Relaxed structures from a DFT study of Cd on Ge's site in GeO2 (P42/mnm)

They can include metastable forms and reference structures, such as a clean host or a free molecule. Learned potentials proposed many of the starting structures, and made any amorphous part.

A periodic cell (CdGe77O156, charge -1, atomic moments summing to 0.9 μB), relaxed in r2SCAN with forces of up to 0.12 eV/Å left:
234
Lattice="0 13.235 2.8701 -13.235 0 2.8701 8.8233 4.4117 11.4803" pbc="T T T"
Cd 0 0 0
O -5.275 0.861 1.433
O -0.861 5.275 1.433
Ge -2.215 2.215 1.453
O -0.92 0.921 1.628
O -7.473 1.355 2.871
O -3.114 1.382 2.897
O 1.367 1.367 2.878
O -11.748 1.486 2.87
O -10.096 3.139 2.87
O -5.755 3.067 2.872
O -1.382 3.113 2.897
Ge -8.796 4.439 2.87
Ge -4.413 4.413 2.872
Ge -0.005 4.421 2.875
O -7.466 5.769 2.87
O -3.066 5.756 2.872
O 1.35 5.764 2.873
O -5.769 7.467 2.87
O -1.355 7.474 2.871
Ge -4.439 8.796 2.87
Ge -0.004 8.83 2.869
O -3.139 10.096 2.87
O -1.487 11.749 2.87
O -9.654 0.87 4.318
Ge -6.619 2.211 4.308
Ge -2.212 2.211 4.315
Ge 2.205 2.206 4.304
Ge -10.986 2.252 4.306
O -12.368 3.582 4.32
O -7.938 3.577 4.316
O -3.561 3.561 4.311
O 0.858 3.561 4.309
O -9.66 5.299 4.314
O -5.275 5.275 4.304
O -0.855 5.284 4.313
Ge -11.026 6.62 4.307
Ge -6.619 6.619 4.312
Ge -2.211 6.619 4.308
Ge 2.205 6.622 4.305
O -3.577 7.938 4.316
O -7.964 7.963 4.305
O 0.859 7.963 4.304
O -9.677 9.677 4.307
O -5.299 9.66 4.314
O -0.87 9.654 4.318
Ge -6.62 11.026 4.307
Ge -2.251 10.986 4.307
O -3.582 12.367 4.32
O 0.915 12.317 4.495
O -5.755 3.064 5.745
O -1.35 3.071 5.747
O 3.065 3.065 5.737
Ge -8.815 4.423 5.744
Ge -4.414 4.415 5.736
Ge 0.001 4.416 5.741
O -7.474 5.766 5.746
O -3.064 5.755 5.744
O 1.348 5.763 5.74
O -10.17 7.483 5.743
O -5.766 7.474 5.746
O -1.351 7.473 5.746
O 3.063 7.478 5.742
Ge -8.822 8.822 5.741
Ge -4.423 8.815 5.744
Ge 0.002 8.817 5.744
O -11.897 10.185 5.739
O -7.483 10.17 5.743
O -10.185 11.898 5.739
O -5.764 11.885 5.743
O -1.368 11.869 5.749
Ge -8.83 13.239 5.739
Ge -4.422 13.239 5.745
O -10.152 3.085 5.754
O 1.378 10.126 5.763
O -3.085 10.152 5.754
Ge -0.003 13.239 5.789
Ge -6.617 2.207 7.179
Ge -2.206 2.206 7.175
O -7.959 3.56 7.178
O -3.553 3.553 7.165
O 0.861 3.556 7.173
O 5.264 3.552 7.171
O -9.679 5.279 7.178
O -5.274 5.274 7.165
O -0.856 5.272 7.176
O 3.542 5.266 7.169
Ge -6.621 6.621 7.18
Ge -2.207 6.618 7.178
Ge 2.205 6.617 7.175
O -7.966 7.966 7.178
O -3.56 7.959 7.178
O 0.854 7.953 7.181
O -9.679 9.679 7.174
O -5.279 9.679 7.179
O -0.859 9.676 7.179
O 3.557 9.678 7.182
Ge -11.021 11.021 7.188
Ge -6.623 11.031 7.176
Ge -2.206 11.031 7.174
Ge 2.208 11.027 7.181
O -7.963 12.376 7.174
O -3.562 12.377 7.18
O 0.86 12.374 7.215
O -5.285 14.09 7.184
O -0.864 14.098 7.217
O -5.759 3.063 8.605
O -1.34 3.061 8.603
O 3.061 3.061 8.604
Ge -8.825 4.412 8.61
Ge -4.411 4.412 8.588
Ge 0.004 4.412 8.608
Ge 4.406 4.413 8.606
O -7.482 5.763 8.607
O -3.062 5.758 8.604
O 1.351 5.759 8.61
O 5.715 5.789 8.588
O -5.763 7.482 8.607
O -1.347 7.476 8.613
O 3.067 7.475 8.609
Ge -8.825 8.825 8.612
Ge -4.411 8.826 8.609
Ge 0 8.821 8.611
Ge 4.414 8.822 8.608
O -7.479 10.172 8.612
O -3.065 10.17 8.608
O 1.351 10.165 8.614
O -10.127 11.858 8.633
O -5.763 11.887 8.611
O -1.349 11.888 8.617
O 3.07 11.884 8.614
Ge -8.817 13.233 8.614
Ge -4.416 13.235 8.612
Ge -0.001 13.235 8.632
Ge 4.413 13.235 8.611
O -7.473 14.586 8.616
O -3.072 14.585 8.617
O 1.347 14.584 8.616
O -3.548 3.548 10.004
O 0.873 3.557 10.037
O -5.272 5.273 10.006
O -0.85 5.27 10.041
O 3.552 5.271 10.047
Ge -6.62 6.62 10.04
Ge -2.205 6.616 10.046
Ge 2.211 6.616 10.044
Ge 6.61 6.626 10.032
O -7.968 7.969 10.039
O -3.553 7.971 10.041
O 0.867 7.967 10.042
O 5.267 7.968 10.047
O -5.265 9.693 10.039
O -0.852 9.687 10.043
O 3.555 9.681 10.043
Ge -6.617 11.03 10.045
Ge -2.205 11.029 10.042
Ge 2.209 11.026 10.04
O -3.556 12.374 10.044
O 5.267 12.368 10.042
O -9.676 14.094 10.049
O -5.272 14.091 10.047
O 3.548 14.087 10.043
Ge 2.205 15.44 10.042
O -7.954 12.381 10.051
O 0.862 12.373 10.055
O -0.859 14.094 10.055
Ge -4.409 4.408 11.432
Ge 0.01 4.407 11.475
Ge 4.418 4.407 11.481
O 5.774 5.749 11.481
O -3.044 5.778 11.472
O 1.353 5.762 11.477
O -5.79 7.52 11.458
O -1.327 7.495 11.466
O 3.071 7.477 11.477
O 7.486 7.462 11.482
Ge -4.413 8.83 11.477
Ge 0.012 8.831 11.477
Ge 4.41 8.825 11.479
O -7.475 10.169 11.479
O -3.06 10.174 11.475
O 1.354 10.173 11.475
O 5.758 10.164 11.477
O -5.759 11.884 11.48
O -1.348 11.892 11.476
O 3.062 11.881 11.475
Ge -4.412 13.231 11.479
Ge 0.002 13.232 11.484
Ge 4.404 13.223 11.477
O -7.477 14.582 11.483
O -3.062 14.575 11.474
O 1.343 14.582 11.476
O 5.74 14.562 11.467
O -5.327 5.329 12.726
O -0.83 5.279 12.9
Ge 2.209 6.621 12.914
Ge -2.16 6.661 12.914
O -3.542 7.993 12.903
O 0.887 7.987 12.906
O 5.266 7.97 12.913
O -5.271 9.684 12.917
O -0.835 9.708 12.905
O 3.552 9.683 12.915
Ge -6.616 11.025 12.915
Ge -2.201 11.028 12.912
Ge 2.208 11.028 12.909
Ge 6.614 11.027 12.914
O 5.248 12.348 12.906
O -3.557 12.362 12.907
O 0.863 12.372 12.916
O -5.27 14.085 12.911
O -0.851 14.086 12.909
O 3.526 14.07 12.905
O 7.956 14.065 12.901
Ge -6.617 15.44 12.917
Ge -2.2 15.436 12.906
Ge 2.207 15.436 12.912
Ge 6.574 15.395 12.914
O 5.242 16.776 12.902
O -3.057 10.172 14.35
O -5.762 11.883 14.348
O -1.346 11.891 14.349
Ge -4.407 13.226 14.346
Ge 0.001 13.234 14.349
O -3.029 14.533 14.324
O 1.344 14.58 14.349
O -5.779 16.279 14.342
O -1.298 16.265 14.324
O 3.062 16.292 14.35
Ge -4.408 8.817 14.351
O -3.492 16.725 15.593
O -3.55 12.372 15.788
Ge -2.197 15.432 15.768
O 0.863 16.785 15.788

A periodic cell (CdGe31O64, net moment 2 μB), relaxed in HSE06 with forces of up to 0.21 eV/Å left:
96
Lattice="0 8.8233 -5.7402 8.8233 0 -5.7402 -8.8233 0 -5.7402" pbc="T T T"
O 0.903 7.917 -15.615
O -1.367 7.459 -14.338
O 0.855 3.558 -12.925
O -0.856 5.261 -12.91
Ge -2.207 6.619 -12.909
Ge 2.211 6.613 -12.914
O -3.565 7.968 -12.91
O 0.856 7.967 -12.891
O 5.264 7.968 -12.925
O -1.341 3.039 -11.482
Ge 0.005 4.404 -11.481
O -3.063 5.761 -11.482
O 1.36 5.757 -11.481
O 7.382 7.389 -11.482
O -5.787 7.486 -11.482
O -1.355 7.471 -11.482
O 3.066 7.465 -11.481
Ge 4.42 8.819 -11.481
O -3.562 3.561 -10.052
O -5.263 5.264 -10.052
O -0.856 5.262 -10.053
Ge -2.206 6.619 -10.055
O -3.564 7.968 -10.053
O 0.856 7.967 -10.072
Ge -2.224 2.224 -10.034
Ge 2.232 2.234 -10.031
O 0.854 3.557 -10.039
O 5.263 3.56 -10.044
O 3.56 5.266 -10.045
Ge -6.6 6.601 -10.034
Ge 2.211 6.613 -10.049
Ge 6.591 6.592 -10.031
O 5.265 7.968 -10.038
O -0.905 0.906 -9.875
Ge 0 0.001 -8.559
O -3.088 1.372 -8.599
O 1.366 1.366 -8.599
O 5.735 1.372 -8.625
O -5.755 3.071 -8.623
O -1.373 3.09 -8.598
O 3.068 3.071 -8.601
O 7.451 3.09 -8.625
Ge -4.412 4.413 -8.608
Ge -0.001 4.412 -8.612
Ge 4.411 4.413 -8.615
O -7.452 5.735 -8.598
O 1.372 5.735 -8.625
O -3.069 5.754 -8.623
O 5.754 5.754 -8.6
O -5.737 7.453 -8.598
O -1.367 7.459 -8.625
O 3.087 7.454 -8.624
O 0.903 7.919 -7.348
O -5.266 0.858 -7.185
O -0.857 0.858 -7.151
O 3.563 0.857 -7.17
Ge -6.591 2.233 -7.193
Ge -2.212 2.212 -7.174
Ge 2.205 2.206 -7.169
Ge 6.599 2.224 -7.19
O -3.561 3.559 -7.179
O 0.855 3.563 -7.17
O 5.262 3.561 -7.172
O -5.264 5.266 -7.179
O -0.855 5.269 -7.185
O 3.56 5.265 -7.172
Ge -2.233 6.592 -7.193
Ge 2.223 6.601 -7.19
Ge -4.421 0.006 -5.741
Ge -0.001 0.001 -5.741
O 5.785 1.34 -5.742
O -7.384 1.438 -5.742
O -3.067 1.361 -5.741
O 1.354 1.355 -5.742
O -5.738 3.089 -5.742
O -1.361 3.069 -5.741
O 3.062 3.064 -5.742
Ge -4.412 4.413 -5.742
Ge -0.006 4.421 -5.742
Ge 4.411 4.413 -5.742
O -3.086 5.737 -5.742
O 1.34 5.785 -5.742
O -5.266 0.858 -4.299
O -0.857 0.859 -4.332
O 3.563 0.858 -4.313
Ge -2.212 2.212 -4.309
Ge 2.205 2.206 -4.314
O 0.855 3.564 -4.313
O -0.856 5.268 -4.299
Ge -4.413 0.001 -2.872
Ge -0.001 0.001 -2.924
Ge 4.411 0.001 -2.872
O 1.366 1.367 -2.885
Ge 0 4.413 -2.872
O -0.905 0.907 -1.609
Cd 0 0.001 -0.002

A periodic cell (CdGe31O64, charge -2), relaxed in HSE06:
96
Lattice="0 8.8233 -5.7402 8.8233 0 -5.7402 -8.8233 0 -5.7402" pbc="T T T"
O 0.928 7.893 -15.547
O -1.378 7.449 -14.336
O 0.847 3.561 -12.924
O -0.858 5.264 -12.909
Ge -2.206 6.619 -12.916
Ge 2.212 6.611 -12.912
O -3.562 7.966 -12.909
O 0.857 7.966 -12.88
O 5.262 7.976 -12.924
O -1.343 3.042 -11.482
Ge -0.005 4.394 -11.482
O 1.359 5.749 -11.482
O -3.063 5.761 -11.482
O 7.334 7.338 -11.482
O -5.785 7.483 -11.482
O -1.359 7.466 -11.482
O 3.074 7.466 -11.482
Ge -4.431 8.82 -11.482
O -3.556 3.556 -10.054
O -5.268 5.269 -10.054
O -0.858 5.264 -10.055
Ge 2.212 6.612 -10.051
O -3.562 7.966 -10.055
O 0.857 7.966 -10.083
Ge -2.19 2.19 -10.018
Ge 2.235 2.237 -10.048
O 0.847 3.561 -10.04
O 5.264 3.559 -10.037
O 3.558 5.267 -10.037
Ge -6.634 6.635 -10.018
Ge -2.206 6.619 -10.048
Ge 6.587 6.589 -10.049
O 5.262 7.976 -10.039
O -0.929 0.931 -9.809
Ge -0.001 0.001 -8.587
O -3.121 1.389 -8.58
O 1.376 1.376 -8.597
O 5.702 1.389 -8.643
O -5.751 3.075 -8.62
O -1.389 3.123 -8.58
O 3.072 3.075 -8.604
O 7.434 3.122 -8.643
Ge -4.412 4.413 -8.613
Ge 0 4.413 -8.612
Ge 4.411 4.413 -8.61
O -7.435 5.702 -8.58
O 1.389 5.702 -8.643
O -3.073 5.751 -8.619
O 5.751 5.751 -8.604
O -5.703 7.436 -8.58
O -1.378 7.449 -8.627
O 3.12 7.436 -8.643
O 0.928 7.893 -7.417
O -5.264 0.849 -7.184
O 3.561 0.86 -7.168
Ge -6.588 2.238 -7.175
Ge -2.214 2.214 -7.172
Ge 2.205 2.206 -7.176
Ge 6.634 2.19 -7.205
O -3.559 3.559 -7.186
O 0.857 3.562 -7.168
O 5.267 3.556 -7.17
O -5.265 5.267 -7.186
O -0.848 5.265 -7.184
O 3.555 5.269 -7.17
Ge -2.236 6.589 -7.175
Ge 2.189 6.635 -7.206
O -0.858 0.859 -7.14
Ge -0.001 0.001 -5.742
Ge 4.43 0.005 -5.742
O 5.783 1.343 -5.742
O -3.075 1.36 -5.742
O 1.358 1.359 -5.742
O -7.335 1.489 -5.742
O -5.702 3.124 -5.742
O -1.36 3.076 -5.742
O 3.061 3.063 -5.742
Ge -4.412 4.413 -5.742
Ge 0.004 4.431 -5.742
Ge 4.411 4.412 -5.742
O -3.122 5.701 -5.742
O 1.343 5.784 -5.742
O -5.264 0.849 -4.3
O -0.858 0.859 -4.343
O 3.561 0.86 -4.315
Ge -2.214 2.214 -4.311
Ge 2.204 2.206 -4.307
O 0.857 3.562 -4.315
O -0.848 5.265 -4.3
Ge -4.413 0.001 -2.872
Ge -0.001 0.001 -2.897
Ge 4.411 0.001 -2.872
O 1.376 1.377 -2.886
Ge -0.001 4.413 -2.872
O -0.93 0.93 -1.675
Cd 0.002 0 -0.001

A periodic cell (CdGe31O64, charge -1, net moment 1 μB), relaxed in HSE06 with forces of up to 0.30 eV/Å left:
96
Lattice="0 8.8233 -5.7402 8.8233 0 -5.7402 -8.8233 0 -5.7402" pbc="T T T"
O 0.907 7.914 -15.603
O -1.372 7.456 -14.343
O 0.855 3.572 -12.927
O -0.859 5.264 -12.91
Ge -2.206 6.62 -12.916
Ge 2.213 6.61 -12.915
O -3.563 7.966 -12.91
O 0.857 7.966 -12.891
O 5.25 7.967 -12.926
O -1.345 3.043 -11.482
Ge 0.002 4.402 -11.482
O -3.062 5.763 -11.482
O 1.357 5.758 -11.482
O 7.333 7.338 -11.482
O -5.784 7.483 -11.482
O -1.356 7.471 -11.482
O 3.065 7.468 -11.483
Ge 4.421 8.822 -11.482
Ge 2.239 2.242 -10.055
O -3.56 3.559 -10.054
O -5.266 5.267 -10.054
O -0.859 5.264 -10.054
Ge 6.581 6.584 -10.052
O -3.563 7.966 -10.054
O 0.857 7.965 -10.075
Ge -2.211 2.211 -10.029
O 0.855 3.571 -10.037
O 5.267 3.556 -10.033
O 3.555 5.27 -10.033
Ge -6.614 6.614 -10.031
Ge -2.206 6.62 -10.048
Ge 2.214 6.61 -10.05
O 5.251 7.968 -10.038
O -0.911 0.914 -9.861
Ge -0.003 0.004 -8.569
O -3.094 1.373 -8.595
O 1.37 1.372 -8.603
O 5.731 1.372 -8.627
O -5.755 3.072 -8.619
O -1.374 3.096 -8.595
O 3.068 3.072 -8.604
O 7.451 3.093 -8.627
Ge -4.413 4.413 -8.612
Ge -0.001 4.413 -8.612
Ge 4.41 4.413 -8.613
O -7.453 5.733 -8.597
O 1.372 5.731 -8.629
O -3.072 5.753 -8.62
O 5.752 5.753 -8.604
O -5.734 7.454 -8.597
O -1.372 7.456 -8.622
O 3.092 7.453 -8.629
O 0.909 7.912 -7.363
O -5.253 0.859 -7.186
O 3.561 0.86 -7.171
Ge -6.584 2.241 -7.169
Ge -2.216 2.216 -7.174
Ge 2.204 2.206 -7.175
Ge 6.611 2.212 -7.193
O -3.558 3.557 -7.19
O 0.856 3.562 -7.171
O 5.263 3.559 -7.17
O -5.268 5.27 -7.191
O -0.857 5.255 -7.185
O 3.557 5.267 -7.17
Ge -2.241 6.584 -7.172
Ge 2.209 6.615 -7.195
O -0.86 0.861 -7.149
Ge -4.423 0.005 -5.742
Ge -0.001 0.001 -5.742
O 5.782 1.344 -5.742
O -3.067 1.359 -5.741
O 1.353 1.355 -5.742
O -7.338 1.487 -5.742
O -5.698 3.129 -5.742
O -1.359 3.068 -5.741
O 3.06 3.064 -5.742
Ge -4.412 4.413 -5.742
Ge -0.004 4.423 -5.742
Ge 4.41 4.413 -5.742
O -3.125 5.699 -5.742
O 1.342 5.783 -5.742
O -5.253 0.859 -4.297
O -0.859 0.86 -4.333
O 3.56 0.86 -4.313
Ge -2.215 2.216 -4.308
Ge 2.204 2.206 -4.309
O 0.857 3.562 -4.313
O -0.858 5.255 -4.298
Ge -4.413 0.001 -2.872
Ge 0.001 0 -2.915
Ge 4.411 0.001 -2.872
O 1.37 1.372 -2.881
Ge -0.001 4.414 -2.872
O -0.91 0.911 -1.62
Cd 0 0.002 -0.002

A periodic cell (CdGe31O64, net moment 2 μB), relaxed in DD-RSH-CAM with forces of up to 0.20 eV/Å left:
96
Lattice="0 8.8233 -5.7402 8.8233 0 -5.7402 -8.8233 0 -5.7402" pbc="T T T"
O 0.902 7.918 -15.605
O -1.371 7.455 -14.337
O 0.852 3.561 -12.925
O -0.853 5.258 -12.91
Ge -2.208 6.618 -12.908
Ge 2.212 6.611 -12.914
O -3.568 7.971 -12.91
O 0.853 7.97 -12.889
O 5.261 7.971 -12.925
O -1.346 3.037 -11.482
Ge 0.005 4.404 -11.482
O -3.06 5.763 -11.482
O 1.364 5.761 -11.481
O 7.375 7.381 -11.482
O -5.789 7.48 -11.482
O -1.358 7.467 -11.482
O 3.062 7.461 -11.481
Ge 4.419 8.819 -11.481
O -3.566 3.565 -10.052
O -5.259 5.26 -10.051
O -0.853 5.258 -10.053
Ge -2.207 6.618 -10.055
O -3.568 7.971 -10.053
O 0.853 7.97 -10.075
Ge -2.226 2.227 -10.032
Ge 2.234 2.236 -10.03
O 0.852 3.561 -10.039
O 5.259 3.563 -10.045
O 3.563 5.262 -10.045
Ge -6.598 6.599 -10.032
Ge 2.213 6.612 -10.048
Ge 6.588 6.589 -10.029
O 5.262 7.971 -10.038
O -0.904 0.905 -9.865
Ge 0 0.001 -8.553
O -3.084 1.374 -8.598
O 1.37 1.37 -8.598
O 5.739 1.373 -8.625
O -5.758 3.069 -8.624
O -1.375 3.086 -8.598
O 3.066 3.069 -8.6
O 7.449 3.086 -8.625
Ge -4.412 4.413 -8.608
Ge -0.001 4.412 -8.612
Ge 4.411 4.413 -8.616
O -7.45 5.74 -8.598
O 1.373 5.739 -8.625
O -3.067 5.757 -8.624
O 5.757 5.757 -8.6
O -5.741 7.451 -8.598
O -1.371 7.455 -8.626
O 3.083 7.452 -8.625
O 0.903 7.919 -7.359
O -5.263 0.855 -7.185
O 3.566 0.854 -7.17
Ge -6.589 2.236 -7.194
Ge -2.214 2.214 -7.174
Ge 2.206 2.207 -7.169
Ge 6.597 2.227 -7.192
O -3.564 3.563 -7.179
O 0.851 3.567 -7.17
O 5.258 3.565 -7.172
O -5.26 5.262 -7.179
O -0.853 5.265 -7.185
O 3.564 5.261 -7.172
Ge -2.236 6.589 -7.194
Ge 2.225 6.598 -7.192
O -0.854 0.856 -7.149
Ge -4.42 0.007 -5.741
Ge -0.001 0.001 -5.742
O 5.787 1.345 -5.742
O -7.377 1.445 -5.742
O -3.063 1.365 -5.741
O 1.358 1.358 -5.742
O -5.74 3.087 -5.742
O -1.365 3.065 -5.741
O 3.059 3.062 -5.742
Ge -4.412 4.413 -5.742
Ge -0.006 4.421 -5.742
Ge 4.411 4.413 -5.742
O -3.084 5.739 -5.742
O 1.345 5.788 -5.742
O -5.263 0.855 -4.299
O -0.854 0.856 -4.334
O 3.567 0.854 -4.313
Ge -2.214 2.214 -4.309
Ge 2.206 2.207 -4.315
O 0.852 3.568 -4.314
O -0.853 5.265 -4.299
Ge -4.413 0.001 -2.872
Ge -0.001 0.001 -2.931
Ge 4.411 0.001 -2.872
O 1.37 1.371 -2.886
Ge 0 4.413 -2.872
O -0.904 0.906 -1.619
Cd -0.001 0.001 -0.002

A periodic cell (CdGe31O64, charge -2), relaxed in DD-RSH-CAM with forces of up to 0.13 eV/Å left:
96
Lattice="0 8.8233 -5.7402 8.8233 0 -5.7402 -8.8233 0 -5.7402" pbc="T T T"
O 0.926 7.895 -15.539
O -1.384 7.442 -14.335
O 0.846 3.567 -12.923
O -0.857 5.259 -12.909
Ge -2.207 6.618 -12.916
Ge 2.213 6.611 -12.911
O -3.567 7.967 -12.909
O 0.853 7.97 -12.877
O 5.256 7.977 -12.924
O -1.343 3.036 -11.482
Ge -0.006 4.395 -11.482
O -3.06 5.764 -11.482
O 1.362 5.754 -11.482
O -5.791 7.483 -11.482
O -1.364 7.462 -11.482
O 3.069 7.463 -11.482
Ge -4.43 8.819 -11.482
O -3.559 3.559 -10.053
O -5.266 5.267 -10.054
O -0.857 5.258 -10.054
Ge 2.213 6.611 -10.052
O -3.567 7.967 -10.054
O 0.853 7.97 -10.086
Ge -2.186 2.187 -10.016
Ge 2.239 2.241 -10.046
O 0.846 3.567 -10.04
O 5.262 3.562 -10.036
O 3.561 5.264 -10.037
Ge -6.638 6.638 -10.015
Ge -2.207 6.618 -10.048
Ge 6.583 6.585 -10.048
O 5.256 7.977 -10.04
O -0.928 0.929 -9.8
Ge -0.001 0.001 -8.582
O -3.113 1.388 -8.579
O 1.381 1.382 -8.595
O 5.71 1.388 -8.644
O -5.752 3.074 -8.62
O -1.388 3.115 -8.579
O 3.071 3.074 -8.604
O 7.435 3.114 -8.644
Ge -4.412 4.413 -8.613
Ge 0 4.412 -8.611
Ge 4.411 4.413 -8.61
O -7.436 5.71 -8.579
O 1.387 5.71 -8.644
O -3.072 5.753 -8.62
O 5.752 5.753 -8.604
O -5.711 7.438 -8.579
O -1.384 7.442 -8.628
O 3.112 7.438 -8.644
O 0.926 7.895 -7.425
O -5.257 0.848 -7.183
O 3.566 0.858 -7.168
Ge -6.584 2.241 -7.177
Ge -2.214 2.215 -7.171
Ge 2.206 2.207 -7.177
Ge 6.637 2.187 -7.207
O -3.562 3.561 -7.187
O 0.856 3.567 -7.168
O 5.265 3.559 -7.17
O -5.263 5.264 -7.187
O -0.847 5.259 -7.184
O 3.558 5.267 -7.17
Ge -2.24 6.585 -7.175
Ge 2.185 6.638 -7.208
O -0.854 0.855 -7.138
Ge -0.001 0.001 -5.742
Ge 4.429 0.006 -5.742
O 5.788 1.343 -5.741
O -3.071 1.362 -5.742
O 1.363 1.365 -5.742
O -7.323 1.501 -5.742
O -5.7 3.126 -5.741
O -1.362 3.072 -5.742
O 3.059 3.061 -5.742
Ge -4.412 4.412 -5.742
Ge 0.004 4.431 -5.742
Ge 4.411 4.412 -5.742
O -3.125 5.699 -5.742
O 1.342 5.79 -5.741
O -1.5 7.327 -5.742
O -5.257 0.848 -4.3
O -0.855 0.856 -4.346
O 3.566 0.858 -4.315
Ge -2.214 2.215 -4.313
Ge 2.206 2.207 -4.307
O 0.856 3.567 -4.315
O -0.847 5.258 -4.3
Ge -4.412 0.002 -2.871
Ge -0.001 0.001 -2.901
Ge 4.411 0.001 -2.872
O 1.381 1.382 -2.888
Ge 0 4.412 -2.871
O -0.928 0.929 -1.684
Cd 0.001 0 -0.001

A periodic cell (CdGe31O64, charge -1, net moment 1 μB), relaxed in DD-RSH-CAM with forces of up to 0.15 eV/Å left:
96
Lattice="0 8.8233 -5.7402 8.8233 0 -5.7402 -8.8233 0 -5.7402" pbc="T T T"
O 0.905 7.918 -15.598
O -1.376 7.451 -14.341
O 0.853 3.577 -12.924
O -0.857 5.26 -12.912
Ge -2.206 6.62 -12.916
Ge 2.214 6.609 -12.915
O -3.567 7.968 -12.911
O 0.852 7.971 -12.89
O 5.246 7.97 -12.925
O -1.344 3.038 -11.482
Ge 0.001 4.406 -11.482
O -3.06 5.766 -11.482
O 1.36 5.762 -11.483
O -5.789 7.482 -11.482
O -1.36 7.467 -11.482
O 3.061 7.464 -11.483
Ge 4.418 8.822 -11.482
O -3.562 3.562 -10.054
O -5.263 5.264 -10.054
O -0.857 5.259 -10.053
Ge 2.215 6.609 -10.051
O -3.567 7.968 -10.052
O 0.854 7.969 -10.076
Ge -2.211 2.211 -10.029
Ge 2.244 2.247 -10.046
O 0.853 3.576 -10.04
O 5.264 3.559 -10.031
O 3.558 5.267 -10.032
Ge -6.613 6.614 -10.031
Ge -2.206 6.62 -10.048
Ge 6.577 6.58 -10.048
O 5.246 7.97 -10.039
O -0.909 0.911 -9.856
Ge 0.001 8.822 -8.659
Ge -0.004 0.004 -8.565
O -3.088 1.375 -8.595
O 1.372 1.374 -8.601
O 5.737 1.374 -8.627
O -5.754 3.073 -8.623
O -1.376 3.089 -8.595
O 3.07 3.073 -8.601
O 7.449 3.087 -8.627
Ge -4.412 4.413 -8.611
Ge -0.001 4.413 -8.612
Ge 4.411 4.414 -8.613
O -7.452 5.739 -8.597
O 1.373 5.737 -8.629
O -3.071 5.754 -8.622
O 5.752 5.754 -8.602
O -5.739 7.452 -8.597
O -1.376 7.451 -8.623
O 3.086 7.451 -8.628
O 0.906 7.915 -7.368
O -5.249 0.856 -7.184
O 3.565 0.858 -7.171
Ge -6.579 2.246 -7.178
Ge -2.217 2.218 -7.173
Ge 2.203 2.206 -7.177
Ge 6.611 2.212 -7.192
O -3.56 3.559 -7.192
O 0.855 3.567 -7.17
O 5.261 3.562 -7.17
O -0.855 5.25 -7.185
O -5.267 5.267 -7.193
O 3.56 5.264 -7.17
Ge -2.246 6.58 -7.176
Ge 2.208 6.615 -7.195
O -0.856 0.857 -7.147
Ge -4.42 0.003 -5.742
Ge -0.001 0.001 -5.742
O 5.786 1.344 -5.741
O -3.064 1.362 -5.741
O 1.358 1.36 -5.742
O -7.322 1.503 -5.742
O -5.699 3.128 -5.742
O -1.362 3.065 -5.741
O 3.057 3.06 -5.742
Ge -4.413 4.413 -5.742
Ge -0.003 4.421 -5.742
Ge 4.41 4.413 -5.742
O -3.128 5.697 -5.742
O 1.342 5.788 -5.742
O -1.503 7.325 -5.742
O -5.248 0.857 -4.299
O -0.855 0.855 -4.334
O 3.564 0.858 -4.313
Ge -2.216 2.217 -4.31
Ge 2.203 2.206 -4.306
O 0.855 3.567 -4.313
O -0.856 5.249 -4.299
Ge -4.413 0.002 -2.872
Ge 4.41 0.002 -2.872
O 1.373 1.374 -2.883
Ge -0.001 4.413 -2.872
O -0.907 0.908 -1.626
Cd -0.001 0.001 -0.002
